monoclinic CaCu₂Sn₂ (C2/m) by PBEsol → DOS within ~0.2 eV of EF 0.365 states/eV per atom, G_Hill 30.58 GPa, Hill Young's modulus EH 80.12 GPa, ν_VRH 0.310, longitudinal wave velocity of the polycrystalline aggregate 4.132 km/s, polycrystalline shear wave velocity 2.169 km/s
orthorhombic PdAuIn (Imma) by HSE06 → Debye temperature from elastic constants 224.8 K
In2Se2BrI (Cm), on the lattice of In2Te2BrI by r2SCAN+D3(BJ) → theoretical smallest direct gap 1.744 eV
Sr5MgSe6 (C2/m) by r²SCAN → mean interatomic distance between selenium and its 6 nearest neighbouring atoms 3.081 angstrom
triclinic SiAsS (P1̄) by r2SCAN+D3(BJ) → ΔHf -0.4 eV atom⁻¹
monoclinic La₂Rh₂Ag (P2/m), (001) biaxial strain, ε∥ = +2.4%, ε⊥ = 0 by r²SCAN → DOS within ~0.2 eV of EF 0.540 states/eV per atom, total energy per atom referenced to zero strain 15.48 meV atom⁻¹, ⟨σ∥⟩ (tension positive) 4.008 GPa
orthorhombic Zr₂CdN (Cmcm) by r²SCAN → atomic volume 17 A^3/atom
rhombohedral TlTaF₆ (R3̄) by DD-PBE0 → theoretical band gap 9.1 eV
zincblende mercury selenide (F4̄3m), under biaxial strain of +1% in the (110) plane by PBEsol+D3 (remark: without LO-TO splitting) → highest phonon wavenumber at q = 0 (without LO–TO splitting) 136 1/cm [measured: unstrained HgSe (F-43m): highest zone-centre phonon = 133 cm⁻¹ (90 K, Raman scattering)]
rhombohedral CaZnAsCl (R3̄m) by PET-OMAD-S+D3(BJ) (machine-learned potential) → bulk modulus B0 43 GPa
SbAlSe3 (R3m) by rVV10 → wavenumber of the lowest-lying optical phonon at the Brillouin zone centre (negative if imaginary) 50.41 1/cm
monoclinic Sr₂CdB₂O₆ (C2/m) by PBEsol → ΔHf -2.5 eV atom⁻¹
rhombohedral dizirconium carbide (R3̄m) by PBEsol → resistivity ρ at 300 K 22 μΩ cm
orthorhombic LaNi₂SbAs (Cmcm) by HSE06 → ΔHf -0.9 eV atom⁻¹
SrO2 (Cmcm), +0.75% uniaxial strain along [001] by TM (remark: doubtful: it relaxed to a cell whose proportions differ from the given one's by over 8%) → theoretical band gap 2.4 eV
monoclinic Sc₆BiSb₃Te₂ (C2) by HSE06 → theoretical band gap 0.0 eV
wurtzite cadmium sulfide, uniaxial [11̄00] strain of -1.5% by PBEsol → theoretical smallest direct gap 1.043 eV [measured: unstrained CdS (P63mc): band gap = 2.42 eV (bulk)]
rhombohedral ordered AlP₀.₁₂₅As₀.₃₇₅Sb₀.₅ (R3m) by PBEsol → mh* (harmonic average over directions) 0.267 m₀, G_Hill 33.43 GPa, Hill Young's modulus EH 85.06 GPa, elastic stiffness constant C11 111.8 GPa, elastic stiffness constant C12 38.70 GPa
trigonal In₂Bi₂S₅ (P3̄m1) by r2SCAN+D4 → atomic volume 24 A^3/atom
Zr4S5Se3 (Pm) by r2SCAN+D3(BJ) → wavenumber of the lowest-lying optical phonon at the Brillouin zone centre (negative if imaginary) 26.53 1/cm
rhombohedral PtMn (R3̄m) by PET-OMat-S (machine-learned potential) (remark: not the ground state) → wavenumber of the lowest-lying optical phonon at the Brillouin zone centre (negative if imaginary) 54.86 1/cm
anatase titanium dioxide, +1.5% shear, axes [100] and [001] by r²SCAN → theoretical band gap 2.5 eV [measured: unstrained TiO2 (anatase, I41/amd): band gap = 3.2 eV]
Cs2KH6N3 (Cm) by HISS+SOC (remark: doubtful: the cell and its end members may not have kept one structure) → mixing energy relative to CsH₂N and KH₂N in the Cm structure 3.622 meV atom⁻¹
rhombohedral SrPd₂Ga (R3̄m) by PBEsol → atomic volume 21 A^3/atom